Calculated properties

Formula; Symmetry; Case; Method; Remark; Result; observed
Au3Ag2; P4/m; -; Ziman's formula (on r2SCAN's electron-phonon coupling, with PBEsol's spin-orbit correction); -; temperature coefficient of the phonon-limited resistivity at room temperature (r2SCAN, with any spin-orbit correction) 0.343 % per K; -
ErNiO3; P21/c; -; r2SCAN+U; -; formation energy from the elements -2.56 eV per atom; -
Y4BaSi3O13; P63; -; DFT-r2SCAN; -; formation energy from the elements -3.54 eV per atom; -
Cu5Cs3O4; C2/m; -; DFT-r2SCAN; -; atomic volume 22.4 Å3/atom; Cu5Cs3O4 (P21/c): volume 23.04 Å³/atom (diffraction)
Hf6ON2; P-31m; (10-10) face; DFT-r2SCAN; -; specific surface energy 2.05 J m⁻²; -
WV3; R-3m; (02-21) face; DFT-PBEsol; -; specific surface energy 2.91 J m⁻²; -
Ag9Ba; C2/m; (010) face; DFT-PBEsol; -; electron work function 4.01 eV; -
ScAlO3 (scandium aluminate); C2/m; temperature: 300, grain: 20; DFT-HSE06; -; "maximum directional lattice thermal conductivity κ_lat at room temperature (BTE with HSE06 force constants) 37.07 W/m·K; average lattice thermal conductivity without isotope scattering at room temperature from the Boltzmann transport equation using HSE06 25.93 W/m·K; four-phonon scattering rate normalized to the total rate for heat-carrying phonons at room temperature (BTE at the HSE06 level) 3.2 %; Λ at κ_cum/κL = 0.5 (HSE06 phonon BTE, 300 K) 65.6 nm; lattice thermal conductivity along the a axis at room temperature from the Boltzmann transport equation with HSE06 17.04 W/m·K; κL along b at room temperature (BTE, HSE06) 37.07 W/m·K"; -
Hg3SeS2; Pnma; -; r2SCAN+rVV10; -; "mass per unit volume 7.63 g cm⁻³; decomposition energy (negative if stable) 67 meV/atom; cohesive energy 2.03 eV per atom"; -
PdCuO2; I4122; temperature: 300; Boltzmann equation in r2SCAN+U; -; "mean relative phonon linewidth at room temperature (BTE, r2SCAN+U) 0.53 %; relative contribution of phonon coherences to the lattice thermal conductivity at room temperature (BTE, r2SCAN+U) 0.33 %"; -
AlIr2O6; P42/mnm; spin-orbit: if heavy; the bands' velocities (r2SCAN, with PBEsol's spin-orbit correction); -; unscreened free-carrier plasma energy (r2SCAN meta-GGA, any SOC correction included) 1.79 eV; -
TiMgSc2B4N2; R3m; -; DFT-r2SCAN; -; "r2SCAN resistivity of a square wire of width 8 nm at room temperature, including any spin-orbit correction 43.3 micro-ohm cm; electron transport relaxation time τtr at room temperature (Drude model, r2SCAN, incl. any SOC correction) 24.5 fs; phonon-limited resistivity at 77 K from the Ziman formula (r2SCAN, including any spin-orbit correction) 0.81 micro-ohm cm; unscreened free-carrier plasma energy (r2SCAN meta-GGA, any SOC correction included) 2.52 eV; phonon-limited (1/ρ)(dρ/dT) at room temperature 0.555 % per K; maximum-to-minimum directional resistivity ratio from r2SCAN with any spin-orbit coupling correction 8.15"; -
Ti8C3N5; R-3m; -; DFT-r2SCAN; -; "ratio of the second-largest to the largest principal plasma energy 1; solar absorptance of a flat surface 42 %; light transmittance τv of a layer of thickness 10 nm under daylight illumination 57 %; localised surface plasmon Q factor (−ε1/ε2) for 633 nm light 0.00; reflectance (633 nm) 30 %; difference in %R between polarizations (λ = 633 nm) 0 points"; -
4H-gallium arsenide; P63mc; (11-20) face; r2SCAN+rVV10; -; IP 5.29 eV; GaAs (F-43m): ionisation energy 5.4 eV
SnHfO4; P2/c; bands: hse06, direction: fastest, kelvin: 300, field: 50, length: 50; ensemble Monte Carlo (on r2SCAN's valleys corrected by HSE06); -; "maximum electron drift velocity 1.71 10⁷ cm/s; field required for 90% of maximum electron velocity 440 kV/cm; relative decrease in electron velocity between the peak-velocity field and twice that field 15 %; electron vd (50 kV/cm) 0.58 10⁷ cm/s; ensemble-averaged electron energy at a field strength of 50 kV/cm 0.047 eV; average electron transit velocity for the first 50 nm traveled in a 50 kV/cm field 0.54 10⁷ cm/s"; -
Mg2SnO4 (magnesium orthostannate); Cmmm; (110) face; DFT-r2SCAN; -; IP 7.42 eV; -
InAs (indium arsenide); Pbam; -; r2SCAN+rVV10; -; atomic volume 28.4 Å3/atom; InAs (F-43m): volume 27.79 Å³/atom (diffraction)
TcNb9Hf2; P4/mmm; -; a learned potential, on a structure that the potential relaxed and DFT didn't; -; "mean atomic volume of the structure optimised with a machine-learned potential and not with DFT 18.06 Å3/atom; ΔEf with both energy and relaxation from an ML potential instead of DFT -0.067 eV per atom; ΔE_MLIP vs. competing phases (MLIP-relaxed, not DFT-relaxed) 21 meV/atom"; -
V4Ta2O9; P-3c1; -; r2SCAN+U with independent particles and r2SCAN+U's gap; -; "spread in the absorption edge across light polarizations 0.05 eV; ε∞ (IPA) 6.57; linear absorption coefficient at a wavelength of 589 nm 22.18 per μm; maximum theoretical power conversion efficiency (PCE) of a solar absorber layer 30 nm thick 17.8 %"; -
V4Nb2O9; P-3c1; -; r2SCAN+U; -; atomic volume 11.1 Å3/atom; -
Al2YGdO6; Pmn21; -; DFT-r2SCAN; the magnetic order is undecided; total magnetic moment per atom 0.70 μB/atom; -
PdPtP4; P21/c; -; DFT-r2SCAN; -; total magnetic moment per atom 0.00 μB/atom; -
TiCu4TeSe3; R3m; -; DFT-HSE06; -; formation energy from the elements -0.59 eV per atom; -
CeV4O12; P4/nbm; -; DFT-r2SCAN; -; "mass per unit volume 3.27 g cm⁻³; decomposition energy (negative if stable) 15 meV/atom; cohesive energy 6.04 eV per atom"; -
full-Heusler FeCo2Si; -; -; DFT-r2SCAN; -; "shear modulus G 124 GPa; E-modulus 315 GPa"; -
MgXe2F16As2; Pbam; -; r2SCAN+rVV10; -; "mass per unit volume 3.70 g cm⁻³; decomposition energy (negative if stable) -4 meV/atom; cohesive energy 3.14 eV per atom"; -
Na4Ca2O; P-3m1; -; DFT-r2SCAN; the magnetic order is undecided; "max. atomic moment 0.07 μ_B; μ0M 0.05 T; absolute value of the spin polarization at EF 18 %"; -
NiUC2; P4/nmm; -; DFT-r2SCAN; -; atomic volume 11.2 Å3/atom; -
Heusler AlHfCu2; -; (211) face; DFT-PBEsol; -; electron work function 4.02 eV; -
BN; F-43m; temperature: 300; Boltzmann equation in PET-MAD, on a structure that the potential relaxed and DFT didn't; -; "isotropic average of the lattice thermal conductivity κl at room temperature from MLP-based BTE calculations 845.27 W/m·K; κph at room temperature along the most thermally conductive direction, from the BTE using a machine learning potential (MLP) 845.27 W/m·K; lowest principal lattice thermal conductivity (LTC) at room temperature from a phonon BTE calculation with a machine learning potential (MLP) 845.27 W/m·K; κL,max/κL,min at room temperature (MLIP, BTE) 1.00; direction-averaged LTC in the isotopically pure limit at room temperature (MLP-based phonon BTE) 1683.89 W/m·K; average phonon broadening relative to mode frequency at room temperature from the BTE with a machine-learning force field 0.04 %"; thermal conductivity 6 W/(cm K) (cubic, polycrystal)
Sn2Al7GeSiSb7; P3m1; -; DFT-HSE06; -; calculated smallest direct band-gap energy Eg,dir 0.68 eV; -
Al5Mn6Si6; I4/mmm; -; DFT-HSE06; -; calculated Eg 0.00 eV; -